DFT results

RbCuCaS2 [Cmme, #67] was studied in r²SCAN (remark: doubtful), where its electron effective mass m* equals 0.85 m₀.

VMnFe4 [F-43m, #216] was studied in PET-OMat-S (machine-learned potential), where its average volume per atom equals 11.8 A^3/atom.

Within mTASK, C17H10N5O8Se4 [P-1, #2] (same cell size and shape as C17H10N5O8S4) is found to have an orientationally averaged effective hole mass (harmonic average) of 1.932 m₀.

Within HSE06+D3, WSe2 [P-6m2, #187] (biaxial ε∥ = +1.5%, (0001) plane) is found to have an average volume per atom of 21.3 A^3/atom. When unstrained WSe2 (P63/mmc) is measured, the volume is 20.26 Å³/atom (diffraction).

CrFe2Pd [Fm-3m, #225] was studied in PBEsol (remark: not the ground state; doubtful), where its calculated band gap equals 0.00 eV.

Mo3Se4Te2 [P-6m2, #187] was studied in r²SCAN+D3(BJ), where its cell length a equals 3.376 Å, its c lattice constant equals 20.69 Å, its mass per unit volume equals 6.987 g/cm^3 and its mean nearest-neighbour distance equals 2.593 Å.

MgSb2O6 [C2/m, #12] was studied in r²SCAN, where its mass per unit volume equals 5.459 g/cm^3, its mean nearest-neighbour distance equals 1.936 Å, its cell length a equals 9.921 Å, its length of lattice vector b equals 3.819 Å, its c lattice constant equals 6.606 Å and its β (conventional cell) equals 117.8 °. When MgSb2O6 (bystromite, P42/mnm) is measured, the density is 5.7 g/cm³ (natural mineral).

Zr2InTe4 [P2/m] was studied in HISS, where its N(E) within ~0.2 eV of EF equals 0.332 states/eV per atom.

Within HSE06, In3Al2P3Sb2 [Imm2] (+0.5% uniaxial strain along [100]) is found to have a calculated min. direct gap of 1.134 eV.

BiN9 [R-3, #148] was studied in rev-vdW-DF2, where its electron effective mass m* equals 1.67 m₀.

Within LDA, C38-type MnAlGe is found to have a magnetic moment per atom of 0.66 μB per atom. As measured, it has a saturation moment per atom of 0.567 μB (Cu2Sb type, spontaneous moment).

Within r²SCAN, MnPtFeSn [F-43m, #216] (under 4 GPa) is found to have a N(E) within ~0.2 eV of EF of 0.500 states/eV per atom, a Fermi-surface average of vF of 4.687 10⁵ m/s, a spin polarization ratio near the Fermi energy of -4.02 % and a highest spin moment of any atom of 3.588 μB.

Within r²SCAN, VHfCN [R3m] (+1.5% uniaxial strain along [1-100], other dimensions held) is found to have a mean nearest-neighbour distance of 2.158 Å, a shortest bond length from V to its first coordination sphere of 2.111 Å and a distance from V to its farthest first-shell neighbor of 2.212 Å.

Within PBEsol, Hf2N2Se [P6_3/mmc, #194] (biaxial ε∥ = +0.8%, (0001) plane) is found to have an orientationally averaged effective hole mass (harmonic average) of 0.397 m₀, an energy difference ΔE with respect to the unstrained lattice of 1.918 meV per atom and a direction-averaged in-plane stress σip (positive for tension) of 2.809 GPa.

NiPdSn2 [P2_1/m, #11] was studied in r²SCAN, where its calculated band gap equals 0.00 eV.

Within r²SCAN+rVV10, TiVS2Se2 [P-6m2, #187] is found to have a calculated band gap of 0.00 eV.

Within HLE17, ordered Cs0.5K0.5O [C2/c, #15] is found to have an electron effective mass m* of 1.01 m₀.

Zr8C4O [P-4m2, #115] was studied in rSCAN, where its N(E) within ~0.4 eV of EF equals 0.484 states/eV per atom.

Y3O [R-3c, #167] was studied in MACE-MPA-0 (machine-learned potential), where its E_f equals -1.44 eV atom⁻¹.

Within WC, AgCd [Pm-3m, #221] (biaxial ε∥ = +2.25%, (001) plane) is found to have a N(E) within ~0.2 eV of EF of 0.252 states/eV per atom, a Fermi-surface average of vF of 15.21 10⁵ m/s and a direction-averaged in-plane stress σip (positive for tension) of 0.063 GPa.

Ca3AsClBr2 [P4/mmm] was studied in PET-OMat-S (machine-learned potential), where its E_f equals -1.95 eV atom⁻¹.

Ba2Au5Sb2P [P-4m2, #115] was studied in HSE06 (remark: doubtful: it includes the strain energy of another functional's geometry), where its E_f equals -0.49 eV atom⁻¹.

CuGaSTe [R3m] was studied in r²SCAN+D3(BJ) (remark: doubtful: the gap is so narrow that the bands may be crossed or inverted), where its calculated band gap equals 0.05 eV.

Within r²SCAN, ordered Ta4CoAl0.5Ga0.5 [P422, #89] (biaxial ε∥ = -1%, (001) plane) is found to have a N(E) within ~0.4 eV of EF of 0.729 states/eV per atom, an energy difference ΔE with respect to the unstrained lattice of 4.522 meV per atom and a direction-averaged in-plane stress σip (positive for tension) of -4.497 GPa.